| Crystal | Symmetry | Case | Method | Remark | Result | observed |
|---|---|---|---|---|---|---|
| WNiF6 | R-3, No. 148 | - | PBEsol | doubtful | volumetric mass density 5.716 g/cm3; cell parameter a 5.072 Å; lattice parameter c 13.95 Å; ⟨d_NN⟩ (Ni site, 6-fold coordination) 2.036 Å | - |
| Rh3TaTi2 | P4/mmm, No. 123 | - | r2SCAN | - | volumetric mass density 10.80 g/cm3; average nearest-neighbour interatomic distance 2.680 Å; cell parameter a 2.912 Å; lattice parameter c 10.61 Å; ⟨d_NN⟩ (Ta site, 12-fold coordination) 2.853 Å | - |
| BeCd2Zn2S5 | Imm2 | - | r2SCAN | - | volumetric mass density 4.238 g/cm3; average nearest-neighbour interatomic distance 2.328 Å; cell parameter a 3.823 Å; b lattice parameter 3.824 Å; lattice parameter c 28.13 Å; ⟨d_NN⟩ (S site, 4-fold coordination) 2.380 Å | - |
| AlCu6Ta | P4/mmm, No. 123 | - | PBEsol | - | volumetric mass density 9.700 g/cm3; average nearest-neighbour interatomic distance 2.546 Å; cell parameter a 3.877 Å; lattice parameter c 6.712 Å; ⟨d_NN⟩ (Cu site, 12-fold coordination) 2.623 Å | - |
| NbTe2Br2 | P-1 | - | r²SCAN+D3(BJ) | - | volumetric mass density 5.720 g/cm3; average nearest-neighbour interatomic distance 2.733 Å; cell parameter a 6.797 Å; b lattice parameter 7.034 Å; lattice parameter c 7.783 Å; mean first-shell distance at the Te site 2.647 Å | - |
| PdMo | Pmma, No. 51 | - | PBEsol | - | volumetric mass density 11.44 g/cm3; average nearest-neighbour interatomic distance 2.706 Å; cell parameter a 4.430 Å; b lattice parameter 2.706 Å; lattice parameter c 4.900 Å; ⟨d_NN⟩ (Mo site, 12-fold coordination) 2.750 Å | - |
| CdNaP | P-6m2, No. 187 | - | r2SCAN | - | volumetric mass density 3.799 g/cm3; average nearest-neighbour interatomic distance 2.782 Å; cell parameter a 4.319 Å; lattice parameter c 4.502 Å; ⟨d_NN⟩ (Na site, 12-fold coordination) 3.359 Å | - |
| RuCuAg2 | P4mm, No. 99 | - | PBEsol | - | volumetric mass density 10.92 g/cm3; average nearest-neighbour interatomic distance 2.638 Å; cell parameter a 2.693 Å; lattice parameter c 7.980 Å; ⟨d_NN⟩ (Ru site, 14-fold coordination) 2.853 Å | - |
| Ni2Sc3Hf | Fmm2, No. 42 | - | r2SCAN | - | volumetric mass density 6.379 g/cm3; average nearest-neighbour interatomic distance 2.690 Å; cell parameter a 5.563 Å; b lattice parameter 8.782 Å; lattice parameter c 9.180 Å; ⟨d_NN⟩ (Ni site, 10-fold coordination) 2.732 Å | - |
| AlCuW2 | Pmmm, No. 47 | - | r2SCAN | - | volumetric mass density 13.07 g/cm3; average nearest-neighbour interatomic distance 2.609 Å; cell parameter a 2.659 Å; b lattice parameter 4.178 Å; lattice parameter c 5.241 Å; ⟨d_NN⟩ (W site, 12-fold coordination) 2.748 Å | - |
| SnBr2 | C2/m, No. 12 | - | r²SCAN+rVV10 | - | volumetric mass density 4.939 g/cm3; average nearest-neighbour interatomic distance 2.887 Å; cell parameter a 13.16 Å; b lattice parameter 4.261 Å; lattice parameter c 10.02 Å; cell angle beta (conventional cell) 91.86 deg | SnBr2 (Pnma): density = 4.92 g/cm³ |
| CaCu3B | P4mm | - | r2SCAN | - | volumetric mass density 5.796 g/cm3; average nearest-neighbour interatomic distance 2.260 Å; cell parameter a 4.044 Å; lattice parameter c 4.231 Å; mean first-shell distance at the Cu site 2.108 Å | - |
| HfZr4Ga | P4/mmm | - | r2SCAN | - | volumetric mass density 7.810 g/cm3; average nearest-neighbour interatomic distance 3.052 Å; cell parameter a 3.169 Å; lattice parameter c 12.98 Å; ⟨d_NN⟩ (Ga site, 12-fold coordination) 3.016 Å | - |
| GaLiK2F6 | Fm-3m, No. 225 | - | r2SCAN | - | volumetric mass density 3.597 g/cm3; average nearest-neighbour interatomic distance 2.100 Å; cell parameter a 7.918 Å; ⟨d_NN⟩ (Ga site, 6-fold coordination) 1.907 Å | a = 7.97 Å (powder X-ray diffraction) |
| GaPt2Al4Ge | P-6m2, No. 187 | - | r2SCAN | - | volumetric mass density 8.086 g/cm3; average nearest-neighbour interatomic distance 2.513 Å; cell parameter a 4.497 Å; lattice parameter c 7.510 Å; ⟨d_NN⟩ (Al site, 11-fold coordination) 2.815 Å | - |
| Cd4SSe2Te | I-4, No. 82 | - | PBEsol | - | volumetric mass density 5.567 g/cm3; average nearest-neighbour interatomic distance 2.598 Å; cell parameter a 6.122 Å; lattice parameter c 12.21 Å; mean interatomic distance between cadmium and its 4 nearest neighbouring atoms 2.651 Å | - |
| Pt2NaKRb2C4 | Cm, No. 8 | - | r2SCAN | - | volumetric mass density 4.626 g/cm3; average nearest-neighbour interatomic distance 2.107 Å; cell parameter a 13.70 Å; b lattice parameter 5.179 Å; lattice parameter c 8.967 Å; cell angle beta (conventional cell) 130.8 deg | - |
| cubic ZrCaF6 | Fm-3m, No. 225 | ε_biax = +1.6% in the (001) plane | r2SCAN | - | volumetric mass density 2.546 g/cm3; average nearest-neighbour interatomic distance 2.050 Å; minimum first-shell coordination distance d_min of Ca 2.242 Å; first-shell Ca bond distance (max.) 2.308 Å; out-of-plane strain normal to (001) -0.208 % | - |
| La2RhPd | P4/mmm | - | r2SCAN | - | volumetric mass density 8.511 g/cm3; average nearest-neighbour interatomic distance 3.116 Å; cell parameter a 3.627 Å; lattice parameter c 7.226 Å; ⟨d_NN⟩ (Rh site, 8-fold coordination) 3.094 Å | - |
| Mo2Nb | Fd-3m, No. 227 | - | r2SCAN | - | volumetric mass density 9.223 g/cm3; average nearest-neighbour interatomic distance 2.778 Å; cell parameter a 7.430 Å; ⟨d_NN⟩ (Mo site, 6-fold coordination) 2.627 Å | - |
| Cd3MgS3Te | Pmn2_1, No. 31 | - | HSE06 | - | volumetric mass density 4.500 g/cm3; average nearest-neighbour interatomic distance 2.536 Å; cell parameter a 8.478 Å; b lattice parameter 7.378 Å; lattice parameter c 6.905 Å; ⟨d_NN⟩ (Cd site, 4-fold coordination) 2.624 Å | - |
| MgSbS2Cl | C2/m, No. 12 | - | HSE06 | - | volumetric mass density 3.533 g/cm3; average nearest-neighbour interatomic distance 2.498 Å; cell parameter a 12.65 Å; b lattice parameter 3.758 Å; lattice parameter c 9.711 Å; cell angle beta (conventional cell) 89.89 deg | - |
| AlMoTi2 | P4_2/mmc, No. 131 | - | PBEsol | - | volumetric mass density 5.828 g/cm3; average nearest-neighbour interatomic distance 2.563 Å; cell parameter a 4.989 Å; lattice parameter c 5.007 Å; ⟨d_NN⟩ (Ti site, 14-fold coordination) 2.903 Å | - |
| Ag2LaSi2 | I4/mmm, No. 139 | - | r2SCAN | - | volumetric mass density 6.898 g/cm3; average nearest-neighbour interatomic distance 2.638 Å; cell parameter a 4.312 Å; lattice parameter c 10.64 Å; ⟨d_NN⟩ (Si site, 5-fold coordination) 2.564 Å | a = 4.295, c = 10.64 Å (diffraction) |